DFT results

DFT (PBEsol) run on Al2GaInO6 (space group Cm), [100] axis strained uniaxially by -1% finished: unit-cell parameter a = 12.22 Å, unit-cell edge length b = 3.082 Å, c-axis lattice parameter = 5.877 Å, crystallographic density D_x = 5.151 g/cm^3, ⟨d_NN⟩ = 1.851 Å, min. In–1NN distance = 2.101 Å
CHGNet 0.3.0 (machine-learned potential) run on cubic perovskite BZO (remark: without LO-TO splitting) finished: highest Γ-point phonon frequency = 468 cm⁻¹ [measured: highest zone-centre phonon 516 cm⁻¹ (cubic perovskite, single crystal, infrared reflectivity with Kramers-Kronig analysis)]
PBE0@PBE run on zinc-blende CdTe (space group F-43m), at 3 GPa finished: theoretical bandgap = 2.13 eV [measured: CdTe (cubic, F-43m) at ambient pressure: band gap 1.44 eV (direct)]
HSEsol run on GeSc4Te7 (space group P-3m1) finished: theoretical bandgap = 1.08 eV
DFT (PBE) run on Ti2CaBaO6 (space group Imm2) finished: electron effective mass m* = 0.94 m_0
PET-OMat-S (machine-learned potential) run on V2GeSi3 (space group C2) finished: wavenumber of the lowest-lying optical phonon at the Brillouin zone centre (negative if imaginary) = 160.1 cm⁻¹
DFT-LDA run on TiHfSe4 (space group C2/m), -2.25% biaxial (001) strain at constant perpendicular cell length finished: density of states within about 0.2 eV of the Fermi energy = 0.225 states/eV per atom
LAK run on Ca3AsSb (space group Pmm2) (remark: without LO-TO splitting) finished: highest Γ-point phonon frequency = 236 cm⁻¹
DFT (PBEsol) run on B1 lead(II) sulfide finished: polycrystalline shear modulus in the Voigt-Reuss-Hill approximation = 33.13 GPa, Young's modulus E in the Hill approximation = 83.99 GPa, elastic modulus C11 = 148.8 GPa, elastic modulus C12 = 15.91 GPa, elastic modulus C44 = 19.96 GPa [measured: shear modulus 33 GPa (cubic, polycrystal, 293 K, isotropic average from single-crystal data), Young's modulus 68.95 GPa (polycrystal, resonant ultrasound spectroscopy), C11 127 GPa (rock salt, 300 K), C12 29.8 GPa (galena, single crystal, 298 K), C44 25 GPa (galena, single crystal, 298 K)]
PBE+D3(BJ) run on Ga2SeS (space group R3m), under 4.5 GPa finished: volume = 20.9 Å³ per atom
PET-OMat-S+D3(BJ) (machine-learned potential) run on GaIn3Se3S (space group P3m1) finished: volume = 27.2 Å³ per atom
DFT (PBEsol) run on Ta2I (space group C2/m) finished: density of states within about 0.2 eV of the Fermi energy = 0.907 states/eV per atom, mean carrier speed at the Fermi energy = 3.614 10⁵ m/s, polycrystalline shear modulus in the Voigt-Reuss-Hill approximation = 58.85 GPa, Young's modulus E in the Hill approximation = 150.4 GPa, Poisson's ratio ν_H in the Hill approximation = 0.278, longitudinal sound speed in the polycrystalline material = 3.800 km s⁻¹
DFT (PBE) run on CoCu2 (space group I4/mmm) finished: unit-cell parameter a = 2.492 Å, c-axis lattice parameter = 11.24 Å, crystallographic density D_x = 8.851 g/cm^3, ⟨d_NN⟩ = 2.492 Å
r2SCAN meta-GGA run on Sc2YN3 (space group Cmcm), [010] axis strained uniaxially by -1.5% finished: direction-averaged hole mass m_h (harmonic mean) = 0.363 m_0, strain energy = 0.841 meV/atom, applied uniaxial stress (σ > 0 for tension) = -1.163 GPa
DFT (PBEsol) run on Pb2MgS2Se (space group P-3m1), +2% biaxial strain in the (0001) plane finished: unit-cell parameter a = 4.114 Å, c-axis lattice parameter = 9.905 Å, crystallographic density D_x = 6.654 g/cm^3, ⟨d_NN⟩ = 2.851 Å, min. Pb–1NN distance = 2.965 Å, maximum distance from Pb to its first-shell neighbors = 3.011 Å
DFT (PBE) run on ReSSe, sheet finished: density of states within about 0.2 eV of the Fermi energy = 0.301 states/eV per atom
PW91 run on Ga3Al4P5As2 (space group R3m) finished: volume = 21.9 Å³ per atom
DFT (PBEsol) run on Zr2TiGeO8 (space group Cm), +3% biaxial strain in the (100) plane, other dimensions held finished: theoretical minimum vertical band gap = 3.443 eV
DFT (PBE) run on tetragonal WSi2 (space group I4/mmm), -1% biaxial strain in the (001) plane finished: unit-cell parameter a = 3.196 Å, c-axis lattice parameter = 7.895 Å, crystallographic density D_x = 9.884 g/cm^3, ⟨d_NN⟩ = 2.611 Å, min. W–1NN distance = 2.611 Å, maximum distance from W to its first-shell neighbors = 2.639 Å [measured: unstrained WSi2 (tetragonal, I4/mmm): a = 3.211 Å, density 9.87 g/cm³ (theoretical density)]
revPBE run on MnCaTe2 (space group C2/m), [010] axis strained uniaxially by -0.75% finished: net spin moment = 0.00 μB/atom
PET-OMat-S (machine-learned potential) run on AsInS2Te (space group Imm2) finished: wavenumber of the lowest-lying optical phonon at the Brillouin zone centre (negative if imaginary) = -147.5 cm⁻¹
rVV10 run on mackinawite (FeS) (space group P4/nmm) finished: volume = 16.4 Å³ per atom [measured: volume 16.98 Å³/atom (diffraction)]
DFT-LDA run on K2TaSbO6 (space group P4/mmm) (remark: doubtful: the gap is so narrow that the bands may be inverted) finished: electron effective mass m* = 0.21 m_0
HSE06@PBE run on ZnCdSe2 (space group R3m) finished: theoretical minimum vertical band gap = 1.415 eV [measured: ZnCdSe2 (alloy, F-43m): band gap 2.1 eV (experimental value quoted from Adachi's 2009 compilation)]
CHGNet 0.3.0 (machine-learned potential) run on Ge3N4 (space group P31c), +1.5% biaxial strain in the (11-20) plane finished: strain energy = 3.231 meV/atom, average in-plane stress (σ_xx + σ_yy)/2 (tensile > 0) = 2.661 GPa
DFT (PBEsol) run on NiYSb (space group F-43m) finished: crystallographic density D_x = 7.253 g/cm^3, ⟨d_NN⟩ = 2.716 Å, unit-cell parameter a = 6.272 Å, ⟨d_NN⟩ (Y site, 4-fold coordination) = 2.716 Å [measured: a = 6.312 Å (diffraction)]
r2SCAN meta-GGA run on tetragonal molybdenum monoboride finished: density of states within about 0.2 eV of the Fermi energy = 0.316 states/eV per atom
DFT (PBE) run on PdCu4Al4Sn (space group Cm) (remark: doubtful: the k-mesh, or the interpolation on it, may be too coarse) finished: density of states within about 0.2 eV of the Fermi energy = 0.232 states/eV per atom
DFT (PBEsol) run on β′-AgZn (space group Pm-3m) finished: density of states within about 0.2 eV of the Fermi energy = 0.241 states/eV per atom, mean carrier speed at the Fermi energy = 14.14 10⁵ m/s
DFT (PBEsol) run on MoW3O12 (space group P4/mmm) finished: volume = 13.8 Å³ per atom
SevenNet-l3i5 (machine-learned potential) run on CrHfN2 (space group P-6m2), fixed HfTiN2 cell finished: wavenumber of the lowest-lying optical phonon at the Brillouin zone centre (negative if imaginary) = -129.3 cm⁻¹
r2SCAN meta-GGA run on Zr5HfN6 (space group P-6m2), (10-10) in-plane biaxial strain of +1.2% finished: c-axis lattice parameter = 16.64 Å, crystallographic density D_x = 8.158 g/cm^3, ⟨d_NN⟩ = 2.282 Å, min. Hf–1NN distance = 2.262 Å, maximum distance from Hf to its first-shell neighbors = 2.289 Å, out-of-plane strain ε_⊥ for the (10-10) orientation = -0.621 %